Simulation summary

Within DFT (r2SCAN), AgCa [Pm-3m] is found to have a cell volume per atom of 25 Å3/atom. In the lab, AgCa (Cmcm) shows a volume of 27.22 Å³/atom (diffraction). Within r2SCAN+rVV10, 6H-MnCsF3 is found to have a cell volume per atom of 17 Å3/atom. Li2BeO2 [I-42d] was studied in DFT (r2SCAN), where its cell volume per atom equals 8 Å3/atom. NiAgCl4 [P2/m] was studied in r2SCAN+U, where its cell volume per atom equals 23 Å3/atom. ε-Ag2V4O11 [C2/m] was studied in DFT (r2SCAN), where its cell volume per atom equals 12 Å3/atom. In the lab, it shows a volume of 12.13 Å³/atom (diffraction). Cs2PbCl4 [I4/mmm] was studied in hybrid DFT (HSE06), where its cell volume per atom equals 40 Å3/atom. Within hybrid DFT (HSE06), YCs3F6 [I4/mmm] is found to have a cell volume per atom of 27 Å3/atom. In the lab, it shows a volume of 23.21 Å³/atom (diffraction). Within hybrid DFT (HSE06), ReTiBa2O6 [Fm-3m] is found to have a cell volume per atom of 13 Å3/atom. Within DFT (r2SCAN), W2ScNaO8 [C2/c] is found to have a cell volume per atom of 12 Å3/atom. KOH·H2O [Pmm2] was studied in r2SCAN+rVV10, where its cell volume per atom equals 11 Å3/atom. NiHg [Pm-3m] was studied in DFT (PBEsol), where its cell volume per atom equals 15 Å3/atom. Experiment gives NiHg (P4/mmm) a volume of 13.98 Å³/atom (diffraction). Within DFT (PBE), Y2RhPt5 [I4122] is found to have a cell volume per atom of 17 Å3/atom. Within hybrid DFT (HSE06), Lu8YbSr3O16 [Pm] is found to have a cell volume per atom of 14 Å3/atom. Within r2SCAN+rVV10, Y2RbSbS5 [P2_1/c] is found to have a cell volume per atom of 26 Å3/atom. Within DFT (r2SCAN), PdBi2 [Pnnm] is found to have a cell volume per atom of 27 Å3/atom. In the lab, PdBi2 (I4/mmm) shows a volume of 24.46 Å³/atom (diffraction). Within DFT (r2SCAN), D011 Al3Ni is found to have a cell volume per atom of 14 Å3/atom. Within DFT (r2SCAN), InAgTe2 [I-42d] is found to have a cell volume per atom of 34 Å3/atom. Experiment gives it a volume of 33.02 Å³/atom (diffraction). Ni4DyB4 [R-3m] was studied in DFT (PBE), where its cell volume per atom equals 10 Å3/atom. Na2Mg(CO3)2 [R-3] was studied in DFT (r2SCAN), where its cell volume per atom equals 10 Å3/atom. When it is measured, the volume is 10.54 Å³/atom (diffraction). Within DFT (r2SCAN), ZnNa2Ge [P6_3/mmc] is found to have a cell volume per atom of 21 Å3/atom. As measured, ZnNa2Ge (Cmcm) has a volume of 23.45 Å³/atom (167 K, diffraction). CrMnCsSe2 [Cccm] was studied in DFT (r2SCAN), where its cell volume per atom equals 27 Å3/atom. Within r2SCAN+rVV10, ZnRbSb2 [P4/nmm] is found to have a cell volume per atom of 32 Å3/atom. HfF4 [P4/nbm] was studied in r2SCAN+rVV10, where its cell volume per atom equals 12 Å3/atom. In experiments on HfF4 (C2/c), the volume is 11.89 Å³/atom (diffraction). V2RuO6 [P4_2/mnm] was studied in DFT (r2SCAN), where its cell volume per atom equals 10 Å3/atom.